cuprostibite (Cu₂Sb) / revTPSS / unit-cell parameter a 3.933 angstrom / c-axis lattice parameter 6.073 angstrom [experimental value: a = 4, c = 6.1 Å (Cu2Sb type)]
rock-salt LaSb / revTPSS / unit-cell parameter a 6.502 angstrom [experimental value: a = 6.47 Å (rock-salt)]
Cs₂AgSbCl₆ double perovskite (space group Fm3̄m) / revTPSS / unit-cell parameter a 10.743 angstrom [experimental value: a = 10.664 Å (213 K, diffraction)]